HSE12 run on CaZrPd2 (P4/mmm) (remark: without LO-TO splitting) finished: maximum zone-center phonon frequency (no LO-TO splitting) = 199 cm^-1
PET-OMAD-S (machine-learned potential) run on InAl3As2Sb2 (R3m), at 3 GPa (remark: without LO-TO splitting) finished: maximum zone-center phonon frequency (no LO-TO splitting) = 369 cm^-1
r2SCAN run on BeTe (F-43m), -1.5% uniaxial strain along [110] (remark: without LO-TO splitting) finished: maximum zone-center phonon frequency (no LO-TO splitting) = 467 cm^-1; vs experiment: BeTe (F-43m): highest zone-centre phonon = 461 cm⁻¹ (film, Raman scattering)
B3LYP+SOC run on ordered Hg0.25Zn0.75Te (P-43m) (remark: without LO-TO splitting) finished: maximum zone-center phonon frequency (no LO-TO splitting) = 161 cm^-1